Simulation summary

| crystal | symmetry | system | theory | result | expt. |
|---|---|---|---|---|---|
| AgBiPCl | - | 2D slab, -1% in-plane biaxial strain | MACE-MPA-0 (machine-learned potential) | frequency of the lowest Γ-point optical mode (negative values denote imaginary frequencies) -38.16 cm^-1 | - |
| MgI2 | - | 2D slab | r2SCAN meta-GGA | frequency of the lowest Γ-point optical mode (negative values denote imaginary frequencies) 62.26 cm^-1 | - |
| Si5C3 | No. 215 | (001) biaxial strain, ε = +3% | PBEsol+D3 | frequency of the lowest Γ-point optical mode (negative values denote imaginary frequencies) 241.1 cm^-1 | - |
| MoS2 | - | 2D slab | DFT (PBEsol) | frequency of the lowest Γ-point optical mode (negative values denote imaginary frequencies) 285.8 cm^-1 | - |
| α-GaPO4 | P3121 | at 4 GPa | DFT-LDA | frequency of the lowest Γ-point optical mode (negative values denote imaginary frequencies) 54.36 cm^-1; one-third of the trace of the high-frequency dielectric tensor 2.921; directionally averaged long-wavelength refractive index 1.709; birefringence Δn (ne − no) 0.022 | GaPO4 (P3121) at ambient pressure: electronic permittivity 2.57 (optical); GaPO4 (quartz type, P3121) at ambient pressure: refractive index 1.603 (at 589 nm) |
| InGa2AlO6 | No. 8 | - | MACE-MPA-0+D3(BJ) (machine-learned potential) | frequency of the lowest Γ-point optical mode (negative values denote imaginary frequencies) 68.13 cm^-1 | - |
| Li6O2ClBr | P4/mmm | - | DFT-LDA | frequency of the lowest Γ-point optical mode (negative values denote imaginary frequencies) 117.4 cm^-1; one-third of the trace of the high-frequency dielectric tensor 3.528; directionally averaged long-wavelength refractive index 1.878; birefringence Δn (ne − no) -0.004 | - |
| hexagonal InGaO3 | No. 194 | under biaxial strain of +2% in the (0001) plane, other dimensions fixed | DFT (PBEsol) | frequency of the lowest Γ-point optical mode (negative values denote imaginary frequencies) 82.06 cm^-1; one-third of the trace of the high-frequency dielectric tensor 4.777; directionally averaged long-wavelength refractive index 2.186 | - |